DFT results

With r2SCAN+rVV10, we obtain for a sheet of MnC2O6 (space group P21/c) (1 layer) an electron affinity of 6.84 eV.
With PBEsol, we obtain for a neutral In interstitial in InAs (space group P3m1) (36-atom cell, As-rich) (remark: doubtful) a formation enthalpy of 1.95 eV.
With LDA, we obtain for FePt2Ni (space group Pmmm) a magnetic moment of 0.94 μB/atom.
Calculations on tungsten phosphide (WP) (space group #187) with PBEsol yield a volume per atom of 14.2 Å^3/atom. In experiments on WP (Pnma), the volume is 14.39 Å³/atom (diffraction).
Calculations on a Pb$_{\mathrm{Ga}}$ center in In$_{3}$GaSe$_{3}$S (space group #156) (site fraction 1/4) with rVV10 yield a calculated HOMO-LUMO gap of 0.000 eV.
Calculations on a (001) film of Al (about 10 Å thick, with Ni for the outermost Al) with rSCAN yield a work function Φ of 4.54 eV.
With PET-OMat-S (machine-learned potential), we obtain for the (100) surface of rutile VO2 (space group P42/mnm) (9.1 Å film) an E$_{surf}$ of 1.03 J/m2.
Calculations on O substituting for N in TiMoN (space group C2/c) (1 in 10) with r2SCAN yield a D(E) averaged from about 0.4 eV below to about 0.4 eV above E$_{F}$ of 0.529 states/eV per atom.
With PBEsol+D3, we obtain for the (0 1 0) MgCd$_{2}$ZnS$_{4}$ surface (space group #8) (slab thickness = 4.0 Å) (remark: doubtful: it includes the strain energy of another functional's geometry) an E$_{surf}$ of 0.60 J/m2.
With GFN1-xTB (tight binding), we obtain for a H$_{\mathrm{i}}^{0}$ center in niobium disulphide (NbS$_{2}$) (space group #194) (24 atoms per supercell) a D(E) averaged from about 0.4 eV below to about 0.4 eV above E$_{F}$ of 0.830 states/eV per atom.
With HSE06@PBE, we obtain for the (110) surface of Rb4HCl3 (space group P4/mmm) (6.5 Å film) an ionization energy of 4.69 eV.
With PBE+U+D3(BJ), we obtain for Zn$_{2}$TeS (space group #115) (remark: doubtful) a mean high-frequency relative permittivity of 7.360.
With PET-OMat-S (machine-learned potential), we obtain for a Li$_{\mathrm{Ag}}$ center in fcc elemental silver (site fraction 1/27) an energy of substitution of -0.63 eV.
With MACE-MPA-0 (machine-learned potential), we obtain for the (1 1 0) RuNiCu$_{3}$ surface (space group #107) (slab thickness = 7.1 Å) an E$_{surf}$ of 1.71 J/m2.
Calculations on a B$_{\mathrm{N}}$ center (site 2 of 2) in Ti$_{4}$CN$_{3}$ (space group #123) (site fraction 1/12) with PBE yield an energy of substitution of 2.46 eV.
With PBEsol, we obtain for PtCuAl$_{4}$ (space group #123) a formation energy of -0.53 eV/atom.